| Formula | Space group | System | Method | Atomic volume [Å^3/atom] | experiment |
|---|---|---|---|---|---|
| Ge3Si11 | Imm2 | at 1.5 GPa | SevenNet-l3i5 (machine-learned potential) | 21 | - |
| O<sub>4</sub>Rb<sub>2</sub>TlV | No. 11 | - | PBE+U | 22 | - |
| Ruddlesden-Popper Ba<sub>2</sub>O<sub>4</sub>Sn | - | - | rigid-ion Morse (force field) | 16 | volume 16.17 Å³/atom (diffraction) |
| FeMgO<sub>2</sub> | No. 166 | - | DFT (PBE) | 10 | - |
| O<sub>8</sub>PbSi<sub>2</sub>Sn | No. 47 | - | DFT (PBEsol) | 10 | - |
| Al<sub>2</sub>GaInO<sub>6</sub> | No. 146 | - | DFT (PBEsol) | 10 | - |
| LaBiAl2O6 | R32 | +2% biaxial strain in the (0001) plane | DFT (PBEsol) | 11 | - |
| CIn<sub>2</sub>N | No. 166 | - | DFT-LDA | 13 | - |
| Mg2AsI | P3m1 | -1.5% biaxial strain in the (10-10) plane | PET-OMat-S (machine-learned potential) | 27 | - |
| rock-salt SnTe | - | (0001) in-plane biaxial strain of +2.25% | DFT (PBEsol) | 32 | unstrained SnTe (Fm-3m): volume 31.11 Å³/atom (diffraction) |
| nickeline (NiAs) | P63/mmc | at 5 GPa | PET-OMat-S (machine-learned potential) | 14 | NiAs (P63/mmc) at ambient pressure: volume 14.07 Å³/atom (diffraction) |
| Br<sub>3</sub>Cl<sub>3</sub>Cs<sub>2</sub>Pb<sub>2</sub> | No. 115 | (001) in-plane biaxial strain of +1% | PET-OMAD-S (machine-learned potential) | 39 | - |
| SnPb4Ge5 | Imm2 | - | SCAN | 31 | - |
| AgCaGe | No. 189 | (0001) in-plane biaxial strain of +1.5% | vdW-DF-C09 | 21 | - |
| HfO<sub>6</sub>RuSr<sub>2</sub> | No. 87 | under uniaxial strain of -1.2% in the [110] direction | DFT (PBE) | 13 | - |
| CdTi | No. 129 | - | DFT (PBEsol) | 18 | volume 18.88 Å³/atom (diffraction) |